DFT results

| Crystal | Symmetry | Case | experiment | Functional | Aggregate shear-wave velocity VS [km/s] | θD from the mean sound velocity [K] |
|---|---|---|---|---|---|---|
| ordered Mg2Sn0.5Ge0.5 | P4/mmm | - | - | DFT (PBEsol) | 3.126 | 359.7 |
| ordered LaAs0.75P0.25 | Pm-3m | - | - | PET-OMAD-S (machine-learned potential) | 1.706 | 188.3 |
| Sr2TeSe | P4/mmm | - | - | PET-OMAD-S (machine-learned potential) | 2.187 | 224.8 |
| AlBN2 | R3m | -1.6% biaxial strain in the (0001) plane | - | DFT (PBEsol) | 6.664 | 1105 |
| Ta2NbB6 (tantalum niobium boride) | R-3m | - | - | DFT (PBEsol) | 4.574 | 722.1 |
| Cs3KCl4 | Pm-3m | - | - | DFT (PBE) | 1.515 | 145.1 |
| Ta-V compound Ta3V | Fm-3m | - | - | PET-OMAD-S (machine-learned potential) | 1.246 | 165.4 |
| ordered CdS0.5Te0.5 | P-4m2 | -0.75% biaxial strain in the (001) plane | - | DFT (PBEsol) | 1.639 | 178.7 |
| NaLiNb2O6 (sodium lithium niobium oxide) | R3 | - | - | DFT (PBEsol) | 2.996 | 436.5 |
| LiN2NaO6 | R-3 | - | - | DFT (PBE) | 2.757 | 404.3 |
| BeZnSe2 (beryllium zinc selenide) | R3m | +1.5% biaxial strain in the (0001) plane | - | DFT (PBEsol) | 2.748 | 335.1 |
| ordered Ta0.5Nb0.5P | Pc | - | - | PET-OMAD-S (machine-learned potential) | 3.354 | 445.9 |
| Ti3InN4 (titanium indium nitride) | Pm-3m | - | - | PET-OMAD-S (machine-learned potential) | 4.624 | 706.4 |
| CNTi2 | P4/mmm | - | - | PET-OMAD-S (machine-learned potential) | 5.784 | 898.2 |
| ordered Sr0.75Ca0.25S | Pm-3m | - | - | PET-OMAD-S (machine-learned potential) | 3.112 | 348.4 |
| TiMoN2 | Imm2 | -0.8% biaxial strain in the (001) plane | - | DFT (PBEsol) | 5.895 | 916.7 |
| Zr-V compound ZrV3 | Fm-3m | - | - | SevenNet-0 (machine-learned potential) | 1.488 | 201.3 |
| RbKTe (rubidium potassium telluride) | F-43m | - | - | DFT (PBE) | 1.445 | 130.4 |
| GaAl2As3 | I-4m2 | - | - | DFT (PBEsol) | 3.102 | 361.7 |
| Ba-Hg compound BaHg | R-3m | - | - | DFT (PBEsol) | 1.398 | 142.7 |
| YLuCo6B4 (yttrium lutetium cobalt boride) | P6/mmm | - | - | DFT (PBEsol) | 3.910 | 592.4 |
| BGaP2 | P-4m2 | +2% biaxial strain in the (001) plane | - | DFT (PBEsol) | 4.650 | 607.5 |
| OTe3Zn4 | P-43m | - | - | PET-OMAD-S (machine-learned potential) | 2.178 | 254.7 |
| ZnSe (zinc selenide) | - | -2% biaxial strain in the (111) plane | unstrained ZnSe (F-43m): transverse speed of sound 2.46 km/s, Debye temperature 275 K (low-temperature limit) | DFT (PBEsol) | 2.275 | 272.2 |
| α-BeO4S | - | +1.2% biaxial strain in the (001) plane | - | DFT (PBEsol) | 3.659 | 520.0 |
| ordered Ta0.5Nb0.5 | Pm-3m | - | Ta0.5Nb0.5 (alloy, Im-3m): Debye temperature 260 K (calorimetric, low-temperature specific heat) | DFT (PBE) | 1.991 | 254.3 |
| ordered SrSe0.5S0.5 | P4/mmm | - | - | PET-OMAD-S (machine-learned potential) | 2.642 | 286.8 |
| LaYRu4Si4 (lanthanum yttrium ruthenium silicide) | Cmmm | - | - | PET-OMAD-S (machine-learned potential) | 3.075 | 398.7 |
| Ti2VB6 (titanium vanadium boride) | R-3m | - | - | PET-OMAD-S (machine-learned potential) | 7.155 | 1161 |
| ZrInN2 (zirconium indium nitride) | P4/mmm | - | - | PET-OMAD-S (machine-learned potential) | 3.404 | 488.7 |
| ordered Si0.5Ge0.25Sn0.25 | Pmm2 | +0.75% biaxial strain in the (001) plane | - | DFT (PBEsol) | 3.207 | 366.5 |
| Al-Cu compound Al3Cu | Pm-3m | - | - | DFT (PBEsol) | 3.117 | 423.9 |